Q: What does r²SCAN give for a (010) slab of AlGa5As6 (space group #8) (6.1 Å thick film)?
A: The valence band maximum below the vacuum level is 5.4 eV.

Task: estimate the GGA-PBE result for a (100) slab of Sr2HfTiO6 (space group #87) (11.3 Å thick film).
Answer: valence band maximum below the vacuum level 6.1 eV

Task: estimate the PBE+D3(BJ) result for a nanosheet of 2H-tin(IV) sulfide (space group #164) (4 ML).
Answer: valence band maximum below the vacuum level 6.6 eV
Experiment gives SnS2 (P-3m1) an ionisation energy of 6.54 eV.

Q: What does LDA give for a nanosheet of alpha-molybdenum(VI) oxide (space group #62) (1-layer)?
A: The valence band maximum below the vacuum level is 8.7 eV.
Measurements on MoO3 (Pnma) find an ionisation energy of 9.5 eV.

Task: estimate the HSEsol result for a nanosheet of WSSe (space group #164) (3 ML) (remark: doubtful).
Answer: valence band maximum below the vacuum level 5.6 eV

Task: estimate the LDA result for a neutral S vacancy (next to 3 Bi) in a sheet of SnBiSbS4 (28-atom cell) (remark: doubtful).
Answer: valence band maximum below the vacuum level 5.5 eV

Q: What does HSE06@PBE give for a (100) slab of BCT-zinc(II) oxide (11.0 Å thick film)?
A: The valence band maximum below the vacuum level is 7.1 eV.
In experiments on ZnO (P63mc), the ionisation energy is 7.82 eV (photoemission threshold).

Q: What does revPBE give for a (001) slab of thallium(I) iodide (TlI) (space group #225) (7.1 Å thick film)?
A: The valence band maximum below the vacuum level is 5.4 eV.
Experiment gives TlI (Cmcm) an ionisation energy of 5.6 eV (photoelectric emission).

Task: estimate the PBE0@PBE result for a (010) slab of Na2CdSnSe4 (space group #12) (6.0 Å thick film).
Answer: valence band maximum below the vacuum level 5.5 eV

Q: What does HSE06@PBE give for a (110) slab of strontium hydride (SrH2) (space group #225) (10.4 Å thick film)?
A: The valence band maximum below the vacuum level is 3.9 eV.

Q: What does GGA-PBEsol give for a (11-20) slab of ordered In0.5Ga0.5As (space group #156) (8.4 Å thick film)?
A: The valence band maximum below the vacuum level is 5.2 eV.

Q: What does PBE0+D3(BJ)-ATM give for a (110) slab of rutile titania (space group #136) (13.0 Å thick film)?
A: The valence band maximum below the vacuum level is 8.9 eV.
Experiment gives the (110) surface of TiO2 (P42/mnm) an ionisation energy of 8.2 eV ((110) face).